We ran ωB97X on ilmenite-type MgGeO3 [R-3] (+0.5% uniaxial strain along [0001]) and found that its calculated E_gap is 11.09 eV. When unstrained MgGeO3 (Pbca) is measured, the optical gap is 5.68 eV (polycrystal, 295 K, diffuse reflectance). When Cs2SeSO5 [P1] is calculated with HSE, the calculated E_gap is 5.16 eV. We ran GGA-PBEsol on Lu2C3N6 [R-3c] (+0.8% [1-100] uniaxial strain) and found that its atomic volume is 15.1 Å³ per atom. In the lab, unstrained Lu2C3N6 (R-3c) shows a volume of 15.13 Å³/atom (293 K, diffraction). When stannite-type copper zinc tin sulphide is calculated with PET-OMat-S (machine-learned potential), the directionally averaged lattice thermal conductivity κL at 300 K is 8.410 W m⁻¹ K⁻¹, the κL perpendicular to c at 300 K is 8.762 W m⁻¹ K⁻¹, the κph ∥ c at 300 K is 7.707 W m⁻¹ K⁻¹ and the directionally averaged lattice thermal conductivity at 300 K without isotope scattering is 8.512 W m⁻¹ K⁻¹. In the lab, it shows a thermal conductivity of 3 W/(m K) (300 K, measured total conductivity of a poor electrical conductor). We ran GLLB-SC on Al2GaPAs2 [P3m1] ((0001) in-plane biaxial strain of +2.4%) and found that its calculated E_gap is 1.81 eV. When Y2Co2RhSn [C2/m] (on the lattice of Y2Co2RhGe) is calculated with HSE, the average DOS within approximately ±0.2 eV of the Fermi level is 0.516 states/eV per atom. We ran r²SCAN on Ag3LiI4 [I-42m] ((001) in-plane biaxial strain of +2%) and found that its unit-cell edge length a is 6.666 Å, its c is 12.63 Å, its ρ is 4.961 g cm⁻³, its average nearest-neighbor distance ⟨dNN⟩ is 2.809 Å, its minimum first-shell coordination distance d_min of I is 2.782 Å and its d_max from I to its first coordination shell is 2.858 Å. When In3AsSb2 [I-4m2] is calculated with OFR2, the E_f is -0.21 eV/atom. We ran r²SCAN on KRbNa2S2 [P4mm] (remark: doubtful) and found that its harmonic mean of the directional hole effective masses is 1.519 m0. We ran GGA-PBEsol on W3Ti3Ge2Si [P-62m] and found that its average DOS within approximately ±0.4 eV of the Fermi level is 0.744 states/eV per atom, its GH is 87.62 GPa, its aggregate Young's modulus Y (VRH) is 229.3 GPa, its C11 is 328.8 GPa, its C12 is 165.8 GPa and its C13 is 133.4 GPa. We ran LDA on YTlTe2 [R3m] (at the lattice parameters of TlBiTe2) (remark: without LO-TO splitting) and found that its highest Γ-point phonon frequency is 168 cm^-1. We ran AM05 on CuAl2-type iron digermanide (6 GPa) and found that its average DOS within approximately ±0.2 eV of the Fermi level is 0.495 states/eV per atom, its spin polarization P close to the Fermi level is -27.79 % and its largest atomic spin magnetic moment is 1.190 μ_B. When FeGe2 (I4/mcm) at ambient pressure is measured, the ordered moment is 1 μB (for Fe, 4.2 K, approximate). When HgCs2Se [Fm-3m] is calculated with r²SCAN, the atomic volume is 40.3 Å³ per atom. We ran r²SCAN+rVV10 on PdCo2Mn [P4mm] (6 GPa) and found that its average DOS within approximately ±0.2 eV of the Fermi level is 0.580 states/eV per atom, its average vF is 3.546 10⁵ m/s, its spin polarization P close to the Fermi level is -52.39 % and its largest atomic spin magnetic moment is 3.731 μ_B. We ran r²SCAN+SOC on MoBaAsO6 [P312] and found that its net magnetic moment μ is 0.11 μ_B/atom. We ran GGA-PBEsol on Pd4Se [P-421c] ((001) in-plane biaxial strain of -3%) and found that its average DOS within approximately ±0.2 eV of the Fermi level is 0.438 states/eV per atom, its strain energy Es is 12.22 meV per atom and its average in-plane stress (tensile positive) is -3.921 GPa.